With r²SCAN, we obtain for Ba7In4HfTa4O24 (R3m) a volume of 14.2 Å³ per atom. With HSE06, we obtain for half-Heusler IrTiAs a volume of 16.9 Å³ per atom. With r²SCAN+rVV10, we obtain for PbCaGeO4 (Pnma) a volume of 15.8 Å³ per atom. Calculations on CsInC4 (P6/mmm) with r²SCAN yield a volume of 21.5 Å³ per atom. With r²SCAN, we obtain for NaScSnO4 (Pmc21) a volume of 11.9 Å³ per atom. With HSE06, we obtain for orthorhombic TiCaO3 (Pnma) a volume of 11.1 Å³ per atom. Experimentally, it has a volume of 11.17 Å³/atom (298 K, diffraction). With r²SCAN, we obtain for Mo4KSe2S6 (P-1) a volume of 23.2 Å³ per atom. With r²SCAN+rVV10, we obtain for SiB5CP5 (P3m1) a volume of 11.5 Å³ per atom.